Computed values

Ca3PCl3 perovskite was studied in PET-OMAD-S (machine-learned potential), where its polycrystalline shear modulus in the Voigt-Reuss-Hill approximation equals 30.05 GPa, its VRH-averaged elastic modulus E equals 73.48 GPa, its C11 equals 105.3 GPa, its C12 equals 13.55 GPa, its C44 equals 22.49 GPa and its Poisson's ratio (Voigt–Reuss–Hill average) equals 0.223.
Within DFT-PBEsol, cubic Y2PdAg [Fm-3m] (remark: without LO-TO splitting) is found to have an ω_max(Γ) of 163 cm-1.
Within PET-OMat-S (machine-learned potential), tetragonal Al4Pb [I4/m] is found to have an atomic volume of 20.5 Å³ per atom.
La4N3 [Pm-3m] was studied in DFT-PBEsol, where its DOS near E_F (about ±0.2 eV) equals 0.374 states/eV per atom, its polycrystalline shear modulus in the Voigt-Reuss-Hill approximation equals 60.15 GPa, its VRH-averaged elastic modulus E equals 152.2 GPa, its C11 equals 206.5 GPa, its C12 equals 58.84 GPa and its C44 equals 52.43 GPa.
tetragonal Ru2Ni3Ag [P4/mmm] (keeping the Fe2Ni3Ag lattice) was studied in PBEsol+SOC, where its DOS near E_F (about ±0.2 eV) equals 1.227 states/eV per atom.
Within MACE-MPA-0+D3(BJ) (machine-learned potential), CdAlSbSe [R3m] (-3% biaxial strain in the (0001) plane) (remark: without LO-TO splitting) is found to have an ω_max(Γ) of 343 cm-1.
trigonal Ni2Ga2Sn [P-3m1] ((0001) plane strained biaxially by -1.5%) was studied in DFT-r2SCAN (remark: without LO-TO splitting), where its ω_max(Γ) equals 258 cm-1.
Within PBE0, tetragonal Al2SiTe [I-42d] is found to have a bulk modulus B_0 of 59 GPa.
Within r2SCAN-L, trigonal Nb2WMoC4 [P3m1] is found to have a DOS near E_F (about ±0.2 eV) of 0.449 states/eV per atom.
Within DFT-r2SCAN, rhombohedral MgZn4S4Te [R3m] (remark: without LO-TO splitting) is found to have an ω_max(Γ) of 382 cm-1.
Fr3TeSe [P-6] was studied in DFT-r2SCAN, where its hole effective mass (harmonic mean over directions) equals 1.237 m_0.
cubic Sr3InO [Pm-3m] was studied in DFT-HSE06, where its atomic volume equals 28.4 Å³ per atom.
Within SevenNet-l3i5 (machine-learned potential), tetragonal LaCu2BiO2S2 [P4mm] (remark: without LO-TO splitting) is found to have an ω_max(Γ) of 430 cm-1.
monoclinic PdPt3Ag [C2/c] was studied in DFT-r2SCAN, where its DOS near E_F (about ±0.2 eV) equals 1.383 states/eV per atom.
Within DFT-r2SCAN, hexagonal CsLaTe2 [P63/mmc] is found to have an atomic volume of 43.8 Å³ per atom.
Within PET-OMat-S (machine-learned potential), tetragonal SrMgAu2 [P4/mmm] is found to have an E_f of -0.63 eV per atom.
Within DFT (LDA), tetragonal LiAlSe2 [I4/mcm] is found to have an E_f of -0.98 eV per atom.
Within GAM, orthorhombic La2Ni2ON3 [Fmmm] (remark: doubtful: it includes the strain energy of another functional's geometry) is found to have an energy of mixing ΔE_mix (reference states: LaNiO2 and LaNiN2, both in space group P4/mmm) of -22.16 meV/atom.
Within MACE-MPA-0 (machine-learned potential), Ta2ZrSi3C6 [P3m1] (remark: doubtful: the cell is unstable against strain in DFT) is found to have a C44 of 16.41 GPa and a Poisson's ratio (Voigt–Reuss–Hill average) of 0.378.
hexagonal Ca3AuAl3Si2 [P-62m] was studied in HSEsol+SOC, where its computed electronic band gap equals 0.00 eV.
O1-NiO2 [P-3m1] (+0.75% uniaxial deformation along [1-100]) was studied in PET-MAD-S 1.6+D3(BJ) (machine-learned potential), where its strain energy per atom equals 0.588 meV/atom and its uniaxial normal stress (compression negative) equals 2.446 GPa.
Within DFT-r2SCAN, Al3GaO6 [Cm] is found to have a polycrystalline shear wave velocity of 4.972 km s⁻¹ and a θ_D from elastic constants of 773.2 K.
tetragonal Co2RhAl [P4/mmm] was studied in DFT-r2SCAN, where its magnetic moment equals 0.97 Bohr magnetons per atom.
Within DFT (LDA), trigonal GaAlAsSb [P3m1] (external pressure of 8 GPa) is found to have an atomic volume of 22.7 Å³ per atom.
Measurements on unstrained GaN (P63mc) find a volume of 11.52 Å³/atom (diffraction). wurtzite GaN [P63mc] (+2.4% uniaxial strain along [11-20]) was studied in Tersoff (force field), where its atomic volume equals 11.5 Å³ per atom.
SrPbF6 [Fm-3m] was studied in DFT-HSE06, where its theoretical density equals 3.779 g cm⁻³, its mean nearest-neighbor separation equals 2.107 Å, its cell length a equals 8.956 Å and its mean bond length between the Pb site and its 6 nearest neighbours equals 2.063 Å.
tetragonal BeCdGe2As4 [I-4] was studied in WC, where its computed E_g (direct) equals 0.272 eV.
hexagonal BaCuP [P63/mmc] was studied in DFT-PBEsol, where its DOS near E_F (about ±0.2 eV) equals 0.193 states/eV per atom.
orthorhombic Ga2SiO5 [Cmcm] was studied in optPBE-vdW (remark: doubtful: it includes the strain energy of another functional's geometry), where its E_f equals -2.22 eV per atom.
Within PET-MAD-S 1.6 (machine-learned potential), orthorhombic BaScMg [Imma] is found to have an atomic volume of 34.5 Å³ per atom.
tetragonal ordered MgS0.6Se0.4 [I-4m2] was studied in rMS-RPBEl (remark: doubtful), where its hole effective mass (harmonic mean over directions) equals 1.243 m_0.
Within DFT-r2SCAN, monoclinic Zn3Zr2TiN6 [C2/m] is found to have a hole effective mass (harmonic mean over directions) of 0.540 m_0.